Simulation summary

compound & symmetry & case & method & remark & result & observed \\
\hline
tetragonal intermetallic Ta$_3$MnRh$_4$ & I4/mmm & - & HSE06 & - & magnetic moment 0.53 μB/atom & - \\
orthorhombic potassium lithium oxide (KLiO) & Cmce & +0.75% shear strain between [100] and [010] & PBEsol & - & mean electronic relative permittivity 3.087; long-wavelength refractive index (mean over directions) 1.757 & - \\
ZrTa3Ge2 & Fmm2 & - & r2SCAN+SOC & - & volume 17.4 Å³/atom & - \\
monoclinic rubidium lead cadmium sulfide (Rb$_2$PbCd$_2$S$_4$) & C2/m & - & PET-MAD-S 1.6 (machine-learned potential) & - & volume 28.7 Å³/atom & - \\
RhPt3Zn4 & P4/mmm & +4.5% shear strain between [100] and [001] & r2SCAN & without LO-TO splitting & highest zone-center phonon 241 cm-1 & - \\
rhombohedral Zn$_5$Se$_4$Te & R3m & - & r2SCAN-L & - & formation energy -0.72 eV/atom & - \\
tetragonal mercury zinc sulfide (Hg$_3$Zn$_4$S$_7$) & I-4m2 & - & PBEsol & doubtful & mean electronic relative permittivity 8.013; long-wavelength refractive index (mean over directions) 2.831 & - \\
monoclinic CaSiGeO$_5$ & C2/c & - & MACE-MPA-0+D3(BJ) (machine-learned potential) & - & formation energy -2.76 eV/atom & - \\
tetragonal W$_4$GeSi$_7$ & P4mm & - & r2SCAN & - & density of states within about 0.4 eV of the Fermi level 0.111 states/eV per atom & - \\
orthorhombic mercury molybdenum nitride (Hg$_3$MoN$_4$) & Pmn2$_1$ & - & PBEsol & - & calculated band gap 0.28 eV & - \\
L12 Pt3Sn & Pm-3m & +1% biaxial strain in the (111) plane & MACE-MPA-0 (machine-learned potential) & - & volume 16.8 Å³/atom & unstrained Pt3Sn (Pm-3m): volume = 16.00 Å³/atom (diffraction) \\
15R-SiC & R3m & +1.6% biaxial strain in the (11-20) plane, other dimensions held & MACE-MPA-0 (machine-learned potential) & - & energy relative to the unstrained cell 9.157 meV/atom; mean in-plane stress, positive in tension 8.420 GPa & - \\